wurtzite-structure GaN containing 4.17 at.% calcium and 2.08 at.% tantalum relative to total cations, stress-free, Ga45Ca2TaN48 SQS supercell, one configuration by r2SCAN+rVV10 (remark: not checked against measurements) => lattice constant a 3.208 Å, lattice constant c 5.203 Å
OsAl [Pm-3m] by RPBE => lattice constant a 3.033 Å [observed: a = 3.001 Å]
Ag2GeLi [Fm-3m, No. 225] by RPBE => lattice constant a 6.5238 Å [observed: a = 6.326 Å (diffraction)]
polar orthorhombic (space group No. 29) Hf0.5Zr0.5O2 co-substituted with Gd (12.5% of cation sites) and Ce (6.25% of cation sites) plus compensating O-site vacancies (3.12% of O sites), stress-free, Hf13Zr13Gd4Ce2O62 SQS supercell, one configuration by HSE (remark: not checked against measurements; the polar phase is strongly distorted; a more distorted form of the stress-free polar phase is lower) => lattice constant a 5.256 Å, lattice constant b 5.139 Å, lattice constant c 5.156 Å
rutile TiO2 codoped with 1 Al_Ti and 1 Ta_Ti per 8 f.u., lowest-energy config. found, (001) film, ε_biaxial = -2%, SG Cm, ideal rutile axes a ≤ b by DFT-LDA (remark: not checked against measurements) => lattice constant a 4.460 Å, lattice constant b 4.460 Å, lattice constant c 2.970 Å, volume per formula unit 29.53 Å³, largest deviation of a cell angle from 90° 0.3 degrees
wurtzite-structure GaN containing 12.5 at.% lithium and 25 at.% hafnium relative to total cations, stress-free, Ga30Hf12Li6N48 SQS supercell, one configuration by GGA-PBEsol (remark: not checked against measurements) => lattice constant a 3.319 Å, lattice constant c 5.115 Å
wurtzite-structure AlN containing 16.7 at.% calcium and 16.7 at.% germanium relative to total cations, stress-free, Al32Ca8Ge8N48 SQS supercell, one configuration by GGA-PBEsol (remark: not checked against measurements) => lattice constant a 3.220 Å, lattice constant c 5.142 Å
rutile TiO2 codoped with 2 Ga_Ti and 1 Mo_Ti per 8 f.u., lowest-energy configuration found, zero stress, space group Imm2, ideal rutile axes a ≤ b by DFT-LDA (remark: not checked against measurements) => lattice constant a 4.561 Å, lattice constant b 4.561 Å, lattice constant c 2.932 Å, volume per formula unit 30.49 Å³, largest deviation of a cell angle from 90° 1.3 degrees
rock salt Al0.67Sc0.33N with Mg on 6.25% of the cation sites and compensating vacancies on 2.08% of the N sites, stress-free, one quasi-random Al29Sc16Mg3N47 cell by GGA-PBEsol (remark: not checked against measurements) => lattice constant a 4.233 Å
GaN:Gd (16.7 cat%), layered hexagonal structure with the layers fixed flat, stress-free, Ga40Gd8N48 SQS supercell, one configuration by GGA-PBEsol (remark: not checked against measurements) => lattice constant a 3.431 Å, lattice constant c 4.780 Å
BaP2Pd2 [P4/mmm, No. 123] by r²SCAN => lattice constant a 4.274 Å, lattice constant c 5.727 Å [observed: a = 4.256, c = 5.647 Å (CeMg2Si2 type, powder)]
rock-salt zirconium nitride by r²SCAN => lattice constant a 4.586 Å [observed: a = 4.575 Å]
GeMgNi [Pnma, No. 62] by RPBE => lattice constant a 6.565 Å, lattice constant b 4.1354 Å, lattice constant c 7.0132 Å [observed: a = 6.474, b = 4.072, c = 6.943 Å (orthorhombic TiNiSi type, 300 K, Pnma setting, X-ray diffraction, on the paper's own axes)]
wurtzite AlN with 25% B on the cation sublattice, the B atoms occupying only every other basal plane, variable-cell relaxation to zero stress, Al36B12N48 supercell by HSE (remark: not checked against measurements) => lattice constant a 3.007 Å, lattice constant c 4.754 Å
halite-type AlN with erbium replacing 50% of the host cations, stress-free, Al24Er24N48 SQS supercell, one configuration by r2SCAN+rVV10 (remark: not checked against measurements) => lattice constant a 4.550 Å
wurtzite GaN doped with 58.3% Sc on the cation sites, stress-free, Sc28Ga20N48 SQS supercell, one configuration by DFT-LDA => lattice constant a 3.455 Å, lattice constant c 4.710 Å
polar orthorhombic (space group No. 29) HfO2 co-substituted with La (3.12% of cation sites) and Sc (3.12% of cation sites) plus compensating O-site vacancies (1.56% of O sites), stress-free, Hf30LaScO63 SQS supercell, one configuration by r²SCAN (remark: not checked against measurements) => lattice constant a 5.256 Å, lattice constant b 5.037 Å, lattice constant c 5.082 Å
ZB Al0.75Sc0.25N:Mg (Mg on 18.8% of cation sites, compensating V_N on 6.25% of N sites), stress-free, Al27Sc12Mg9N45 SQS supercell, one configuration by GGA-PBEsol (remark: not checked against measurements) => lattice constant a 4.584 Å
layered hexagonal (held flat) Ga0.75Sc0.25N with B on 12.5% of the cation sites, stress-free, one quasi-random Ga30Sc12B6N48 cell by GGA-PBEsol (remark: not checked against measurements) => lattice constant a 3.283 Å, lattice constant c 4.796 Å
wurtzite AlN with In on 16.7% of the cation sites, with the dopants filling whole columns along c, stress-free, Al40In8N48 cell by r²SCAN (remark: not checked against measurements) => lattice constant a 3.178 Å, lattice constant c 5.098 Å
wurtzite-structure AlN containing 16.7 at.% magnesium and 16.7 at.% silicon relative to total cations, (0001) film, +1% epitaxial strain, one Al32Mg8Si8N48 SQS supercell by DFT-LDA (remark: not checked against measurements) => lattice constant a 3.131 Å, lattice constant c 4.920 Å
layered perovskite Sr3Ti2O7 (Ruddlesden-Popper type) with Ba occupying 1 of the Sr sites in every 2 formula units, stress-free, space group Cmmm, the ideal Ruddlesden-Popper cell's axes a ≤ b by r2SCAN+rVV10 (remark: not checked against measurements) => lattice constant a 3.912 Å, lattice constant b 3.912 Å, lattice constant c 20.383 Å, volume per formula unit 155.99 Å³, mean bond angle at the anions that join octahedra 178.9 degrees
wurtzite Al0.67Sc0.33N with Zn on 8.33% of the cation sites and Hf on 8.33% of the cation sites, stress-free, one quasi-random Al24Sc16Hf4Zn4N48 cell by HSE (remark: not checked against measurements) => lattice constant a 3.338 Å, lattice constant c 4.971 Å
polar orthorhombic (space group No. 29) Hf0.5Zr0.5O2 co-substituted with Al (6.25% of cation sites) and Ge (3.12% of cation sites) plus compensating O-site vacancies (1.56% of O sites), stress-free, Zr15Hf14Al2GeO63 SQS supercell, one configuration by GGA-PBEsol (remark: not checked against measurements) => lattice constant a 5.236 Å, lattice constant b 4.997 Å, lattice constant c 5.042 Å